At the r²SCAN level, the (110) surface of chalcopyrite AgInSe2 (space group I-42d) (10.7 Å film) shows a valence band maximum below the vacuum level of 5.88 eV.

According to r²SCAN, a Fe(Ni) center in Ga2NiBa (space group #63) (1/8 substitution) has a lattice constant a of 4.096 Å, a cell length b of 12.14 Å, a cell parameter along the c axis of 7.114 Å, an average distance from the dopant site to its 6 nearest neighbors of 2.516 Å and a ΔV/V (per-atom volumes) of 0.805 %.

At the EV93 level, the (101) surface of SrCo2N2 (space group I4/mcm) (12.1 Å film) shows a computed E_g of 0.00 eV.

According to EAM (force field), Ag8Al (space group I4/mmm) has a cell volume per atom of 17.0 Å^3/atom.

According to GGA-PBEsol, the (100) surface of HfTaC2 (space group P4/nmm) (9.6 Å film) has a mean nearest-neighbour distance of 2.175 Å, a film thickness measured between the outermost atomic centers of 8.032 Å and a minimum interatomic distance of 2.112 Å.

According to r²SCAN, a neutral Ta-on-Si antisite in Ba3Fe3Si2TaO14 (space group P321) (46-atom cell) (remark: not the ground state) has an average outward displacement of the defect's nearest neighbors of 0.205 Å and a maximum displacement of a host atom from its unrelaxed position of 0.320 Å.

At the r2SCAN+D4 level, a P(S) center (next to 2 Th) in ThCs2H2S4 (space group #2) (1/16 substitution) shows a net μ_spin per cell of 1 Bohr magnetons and a largest on-site spin moment of 0.567 Bohr magnetons.

Measurements on GeS (Pnma) find a band gap of 1.6 eV (nanostructure, 60 layers, absorption edge). At the HISS level, a freestanding sheet of GeS (germanium monosulfide) (space group #186) (2 monolayers) shows a computed E_g of 1.97 eV.

According to r²SCAN, Ti2Ta2Co4Al5Ni3 (space group Cm) (remark: doubtful: it includes the strain energy of another functional's geometry) has a ΔE_mix vs. Pmm2 TiTaCo2Al4 and Pmm2 TiTaCo2Ni4 of 105.3 meV atom⁻¹.

According to GAM, the (11-20) facet of Zn2Ag2CaBa (space group #164) (9.3 Å thick film) has a work function Φ of 2.98 eV.

At the HSE level, a (010)-oriented film of NiIrO4 (film thickness ca. 12 Å, Miller indices {110} in the underlying tetragonal lattice, N substitution at the outermost O positions) shows a computed E_g of 0.00 eV.

According to PET-OMat-S (machine-learned potential), the (10-10) facet of Pd2Co3Fe (space group #164) (4.5 Å thick film) has a γ_surf of 1.77 J/m².

According to HSE, a Sb(Ge) center (site 2 of 3) in InPd3Sr2Ge4 (space group #21) (1/12 substitution) has a ΔE_sub of -0.19 eV.

At the BEEF-vdW level, a V(Hf)[0] center in InIrHf (space group #189) (27-atom host supercell, chemical potentials taken from the elemental phases) (remark: doubtful: it includes the strain energy of another functional's geometry) shows a defect formation energy of 2.80 eV.

At the r²SCAN level, a (100)-oriented film of PtFe3 (approximately 7 Å thick, with Mo on the outermost Fe sites) (remark: doubtful) shows an electronic DOS in a window of about ±0.2 eV centered on the Fermi energy of 0.767 states/eV per atom, a spin polarization around the Fermi energy of -36.54 % and a largest on-site spin moment of 3.099 Bohr magnetons.

According to HSE, the (1 1 0) facet of Ir2TaTi (space group #123) (8.2 Å thick film) has a work function Φ of 4.58 eV.